Compound & Symmetry & System & Theory & Result & measured \\
\hline
Mo$_{2}$SSe$_{3}$ & P$\bar{6}$m2 & under biaxial strain of +1.5% in the (0001) plane, other dimensions fixed & PBE+D3(BJ) & computed direct band gap 0.758 eV & - \\
Sn$_{3}$GeSi$_{2}$N$_{8}$ & Pm & (100) in-plane biaxial strain of +1.5% & PBE0@PBE & computed direct band gap 3.188 eV & - \\
Mn$_{2}$HfTiO$_{6}$ & R3 & (0001) in-plane biaxial strain of +1% & HSE06 & computed direct band gap 2.907 eV; largest local magnetic moment (spin contribution) 4.476 μB & - \\
BiI3 & P-3 & +3.6% biaxial strain in the (0001) plane & HSE06@PBE & computed direct band gap 3.023 eV & unstrained BiI3 (R-3): smallest direct gap = 1.96 eV (single crystal, spectroscopic ellipsometry) \\